First-principles data

Q: What does r2SCAN meta-GGA give for Cd4SnSe2Te3 (space group R3m)?
A: The crystal density is 6.911 g/cm³, the mean nearest-neighbour (NN) spacing is 2.951 angstrom, the lattice parameter a is 4.221 angstrom, the c lattice constant is 51.82 angstrom and the mean Cd-site bond distance (CN = 6) is 2.964 angstrom.

Measurements on TlIO3 (R3m) find a density of 6.8 g/cm³ (trigonal) and a = 6.344, c = 7.925 Å (298 K, X-ray powder diffraction).
Q: What does HSE06 hybrid DFT give for TlIO3 (space group R3m)?
A: The crystal density is 6.474 g/cm³, the mean nearest-neighbour (NN) spacing is 2.026 angstrom, the lattice parameter a is 6.379 angstrom, the c lattice constant is 8.283 angstrom and the mean Tl-site bond distance (CN = 12) is 3.326 angstrom.

Task: estimate the DFT (PBEsol) result for CaTl2I4 (space group C2/m) (at 2 GPa).
Answer: crystal density 6.515 g/cm³, mean nearest-neighbour (NN) spacing 3.124 angstrom, shortest bond length from Tl to its first coordination sphere 3.359 angstrom, longest Tl bond length in the first coordination shell 3.466 angstrom and ΔV/V -13.78 %

Task: estimate the r2SCAN meta-GGA result for KGaSn (space group P6_3/mmc).
Answer: crystal density 3.829 g/cm³, mean nearest-neighbour (NN) spacing 3.015 angstrom, lattice parameter a 4.530 angstrom, c lattice constant 11.10 angstrom and mean Sn-site bond distance (CN = 3) 2.616 angstrom

Task: estimate the r2SCAN meta-GGA result for Ti3Pb (space group P6_3/mmc).
Answer: crystal density 7.913 g/cm³, mean nearest-neighbour (NN) spacing 2.912 angstrom, lattice parameter a 5.953 angstrom, c lattice constant 4.798 angstrom and mean Pb-site bond distance (CN = 12) 2.978 angstrom

Task: estimate the r2SCAN meta-GGA result for Zr3HfO8 (space group I-42m).
Answer: crystal density 7.137 g/cm³, mean nearest-neighbour (NN) spacing 2.067 angstrom, lattice parameter a 5.084 angstrom, c lattice constant 10.44 angstrom and mean Hf-site bond distance (CN = 4) 2.060 angstrom

Task: estimate the r2SCAN meta-GGA result for ScHf2N3 (space group Immm).
Answer: crystal density 10.71 g/cm³, mean nearest-neighbour (NN) spacing 2.248 angstrom, lattice parameter a 3.190 angstrom, unit-cell edge length b 4.506 angstrom, c lattice constant 9.580 angstrom and mean Hf-site bond distance (CN = 6) 2.253 angstrom

Q: What does r2SCAN meta-GGA give for Sc5P4As (space group Immm)?
A: The crystal density is 3.675 g/cm³, the mean nearest-neighbour (NN) spacing is 2.660 angstrom, the lattice parameter a is 3.780 angstrom, the unit-cell edge length b is 5.351 angstrom, the c lattice constant is 18.93 angstrom and the mean separation ⟨d⟩ between scandium and its 6 closest neighbors is 2.675 angstrom.

Task: estimate the r2SCAN meta-GGA result for Hf3GeO8 (space group C2/m).
Answer: crystal density 8.694 g/cm³, mean nearest-neighbour (NN) spacing 1.975 angstrom, lattice parameter a 9.393 angstrom, unit-cell edge length b 6.298 angstrom, c lattice constant 4.753 angstrom and angle between the a and c axes of the conventional cell 90.19 °

Task: estimate the r2SCAN meta-GGA result for Li4MgZn3As4 (space group P-43m).
Answer: crystal density 4.265 g/cm³, mean nearest-neighbour (NN) spacing 2.573 angstrom, lattice parameter a 5.975 angstrom, mean separation ⟨d⟩ between magnesium and its 4 closest neighbors 2.630 angstrom and mean separation ⟨d⟩ between zinc and its 4 closest neighbors 2.574 angstrom

Q: What does r2SCAN meta-GGA give for CrMoSi4C6 (space group P3m1)?
A: The crystal density is 4.203 g/cm³, the mean nearest-neighbour (NN) spacing is 1.901 angstrom, the lattice parameter a is 3.098 angstrom, the c lattice constant is 15.79 angstrom and the mean Cr-site bond distance (CN = 4) is 1.949 angstrom.

Experimentally, RbTe (Pbam) has a = 5.854 Å (powder, Rietveld refinement, on the paper's own axes).
Task: estimate the r2SCAN meta-GGA result for RbTe (space group Pbam).
Answer: crystal density 4.385 g/cm³, mean nearest-neighbour (NN) spacing 3.229 angstrom, lattice parameter a 5.891 angstrom, unit-cell edge length b 11.20 angstrom, c lattice constant 4.892 angstrom and mean Rb-site bond distance (CN = 11) 3.825 angstrom

Task: estimate the r2SCAN+rVV10 result for Sn2Pb2S2TeSe (space group Pm).
Answer: crystal density 6.711 g/cm³, mean nearest-neighbour (NN) spacing 2.760 angstrom, lattice parameter a 4.647 angstrom, unit-cell edge length b 4.189 angstrom, c lattice constant 11.73 angstrom and angle between the a and c axes of the conventional cell 90.48 °

Task: estimate the r2SCAN meta-GGA result for NiZn8 (space group I4/mmm).
Answer: crystal density 8.051 g/cm³, mean nearest-neighbour (NN) spacing 2.620 angstrom, lattice parameter a 8.023 angstrom, c lattice constant 3.728 angstrom and mean Zn-site bond distance (CN = 12) 2.666 angstrom

Q: What does r2SCAN meta-GGA give for Ag8Ge (space group I4/mmm)?
A: The crystal density is 9.979 g/cm³, the mean nearest-neighbour (NN) spacing is 2.900 angstrom, the lattice parameter a is 8.714 angstrom, the c lattice constant is 4.101 angstrom and the mean separation ⟨d⟩ between silver and its 12 closest neighbors is 2.903 angstrom.

Q: What does r2SCAN meta-GGA give for Ca2Cu4Te3Se (space group Cm)?
A: The crystal density is 5.817 g/cm³, the mean nearest-neighbour (NN) spacing is 2.625 angstrom, the lattice parameter a is 16.04 angstrom, the unit-cell edge length b is 4.287 angstrom, the c lattice constant is 7.423 angstrom and the angle between the a and c axes of the conventional cell is 117.0 °.

Task: estimate the HSE06 hybrid DFT result for CaTl2GeSe4 (space group I-42m).
Answer: crystal density 5.995 g/cm³, mean nearest-neighbour (NN) spacing 2.676 angstrom, lattice parameter a 8.062 angstrom, c lattice constant 7.137 angstrom and mean Ge-site bond distance (CN = 4) 2.379 angstrom

Task: estimate the r2SCAN meta-GGA result for Hf2Au3 (space group P4/nmm).
Answer: crystal density 16.82 g/cm³, mean nearest-neighbour (NN) spacing 2.874 angstrom, lattice parameter a 3.526 angstrom, c lattice constant 15.05 angstrom and mean Hf-site bond distance (CN = 10) 2.958 angstrom

Task: estimate the r2SCAN meta-GGA result for In4NSbPAs (space group Cm).
Answer: crystal density 5.741 g/cm³, mean nearest-neighbour (NN) spacing 2.422 angstrom, lattice parameter a 13.72 angstrom, unit-cell edge length b 4.147 angstrom, c lattice constant 7.248 angstrom and angle between the a and c axes of the conventional cell 100.6 °

Q: What does r2SCAN meta-GGA give for Cu2GaPSe4 (space group I-42m)?
A: The crystal density is 5.018 g/cm³, the mean nearest-neighbour (NN) spacing is 2.424 angstrom, the lattice parameter a is 5.670 angstrom, the c lattice constant is 11.19 angstrom and the mean P-site bond distance (CN = 4) is 2.547 angstrom.

Task: estimate the DFT (PBEsol) result for Fe9ZnCd2 (space group Cmmm) (remark: doubtful).
Answer: crystal density 9.144 g/cm³, mean nearest-neighbour (NN) spacing 2.431 angstrom, lattice parameter a 3.603 angstrom, unit-cell edge length b 10.83 angstrom, c lattice constant 7.382 angstrom and mean separation ⟨d⟩ between zinc and its 12 closest neighbors 2.663 angstrom

Task: estimate the r2SCAN meta-GGA result for Hg3BeSe2Te2 (space group R3m).
Answer: crystal density 7.239 g/cm³, mean nearest-neighbour (NN) spacing 2.589 angstrom, lattice parameter a 4.333 angstrom, c lattice constant 43.33 angstrom and mean Be-site bond distance (CN = 4) 2.522 angstrom

Q: What does r2SCAN meta-GGA give for La2CoNiO6 (space group R-3)?
A: The crystal density is 7.193 g/cm³, the mean nearest-neighbour (NN) spacing is 2.013 angstrom, the lattice parameter a is 5.477 angstrom, the c lattice constant is 13.10 angstrom, the mean separation ⟨d⟩ between nickel and its 6 closest neighbors is 1.996 angstrom and the mean separation ⟨d⟩ between cobalt and its 6 closest neighbors is 1.896 angstrom.

Task: estimate the r2SCAN+rVV10 result for TlHSe (space group I4mm).
Answer: crystal density 6.089 g/cm³, mean nearest-neighbour (NN) spacing 1.904 angstrom, lattice parameter a 4.583 angstrom, c lattice constant 7.385 angstrom and mean Tl-site bond distance (CN = 10) 3.254 angstrom

Q: What does r2SCAN meta-GGA give for NaLi2AlF6 (space group R-3)?
A: The crystal density is 2.851 g/cm³, the mean nearest-neighbour (NN) spacing is 1.872 angstrom, the lattice parameter a is 5.160 angstrom, the c lattice constant is 13.48 angstrom and the mean Li-site bond distance (CN = 3) is 1.888 angstrom.

Q: What does r2SCAN meta-GGA give for Hg2SeTe (space group R3m)?
A: The crystal density is 7.770 g/cm³, the mean nearest-neighbour (NN) spacing is 2.734 angstrom, the lattice parameter a is 4.514 angstrom, the c lattice constant is 44.16 angstrom and the mean Hg-site bond distance (CN = 4) is 2.765 angstrom.

Task: estimate the r2SCAN meta-GGA result for SrCaNi2Zn (space group Imm2).
Answer: crystal density 5.044 g/cm³, mean nearest-neighbour (NN) spacing 2.694 angstrom, lattice parameter a 4.193 angstrom, unit-cell edge length b 5.365 angstrom, c lattice constant 9.088 angstrom and mean Ni-site bond distance (CN = 10) 2.870 angstrom

Task: estimate the r2SCAN meta-GGA result for Co3PtN (space group Pm-3m) (+2% (001) biaxial strain).
Answer: crystal density 11.48 g/cm³, mean nearest-neighbour (NN) spacing 2.058 angstrom, shortest bond length from Co to its first coordination sphere 1.868 angstrom, longest Co bond length in the first coordination shell 1.933 angstrom and strain along the (001) plane normal -1.429 %

Q: What does DFT (PBEsol) give for K4CdBi2 (space group R-3m)?
A: The crystal density is 3.562 g/cm³, the mean nearest-neighbour (NN) spacing is 3.233 angstrom, the lattice parameter a is 6.083 angstrom, the c lattice constant is 29.98 angstrom and the mean first-shell distance at the Bi site is 2.725 angstrom.

Task: estimate the r2SCAN meta-GGA result for MgHfO3 (magnesium hafnate) (space group C2/m).
Answer: crystal density 6.639 g/cm³, mean nearest-neighbour (NN) spacing 1.994 angstrom, lattice parameter a 11.74 angstrom, unit-cell edge length b 3.495 angstrom, c lattice constant 6.179 angstrom and angle between the a and c axes of the conventional cell 98.14 °

Q: What does r2SCAN meta-GGA give for Ti3Cu2Zn (space group P4/mmm)?
A: The crystal density is 6.313 g/cm³, the mean nearest-neighbour (NN) spacing is 2.658 angstrom, the lattice parameter a is 3.053 angstrom, the c lattice constant is 9.485 angstrom and the mean first-shell distance at the Ti site is 2.819 angstrom.

Q: What does r2SCAN meta-GGA give for TiSe (titanium monoselenide) (space group Pm-3m)?
A: The crystal density is 6.441 g/cm³, the mean nearest-neighbour (NN) spacing is 2.769 angstrom, the lattice parameter a is 3.198 angstrom and the mean Se-site bond distance (CN = 2) is 2.769 angstrom.